formula & space group & system & functional & remark & result & observed \\
\hline
EuBi2O4Cl & P4/mmm & - & HSE06 & - & largest spin moment on one atom 5.909 μB & - \\
BaRhTeO6(11-20) slab & P312 & 7.8 Å thick & HISS & - & largest spin moment on one atom 0.734 μB & - \\
Na16SbSe15 & P3m1 & - & LDA & doubtful: the moment doesn't fit the electron count, so bands are partly filled on this k-mesh & largest spin moment on one atom 0.363 μB & - \\
europium hydride chloride & P4/nmm & - & PBEsol+SOC & doubtful & largest spin moment on one atom 6.599 μB; largest orbital moment on one atom, in size 0.130 μB & - \\
heterogenite-3R (HCoO2) & - & (11-20) face, 11.4 Å thick & HSE06 & - & largest spin moment on one atom 2.931 μB & - \\
InGa2Al3P6 & P3m1 & neutral Ga on the P site (next to 4 Ga), supercell size: 48 atoms & LDA & - & largest spin moment on one atom 0.004 μB & - \\
triclinic copper tungstate & P-1 & - & Hartree-Fock & not the ground state & largest spin moment on one atom 0.950 μB & ordered moment 0.67 μB (triclinic cuproscheelite, for Cu) \\
Mn2HfWO8 & Cmmm & - & PBEsol & not the ground state & largest spin moment on one atom 3.300 μB & - \\
iron(II) fluoride & - & (001)-oriented slab, ≈10-Å-thick layer & HSE06 & not the ground state & largest spin moment on one atom 3.603 μB & - \\
Sr2ScRuO6 & C2/m & - & r2SCAN+D3(BJ) & not the ground state & largest spin moment on one atom 1.765 μB & Sr2ScRuO6 (P21/c): ordered moment 1.97 μB (for Ru, 3 K, neutron powder diffraction) \\
Rb2VSe5(001) slab & C2 & 9.8 Å thick & r2SCAN+rVV10 & not the ground state & largest spin moment on one atom 0.000 μB & - \\
huntite-type EuAl3B4O12 & - & F-on-O substitution (site 2 of 3), 1 in every 24 substituted & HISS & doubtful: the cell's symmetry or starting geometry may have kept it from a lower structure & largest spin moment on one atom 6.400 μB & - \\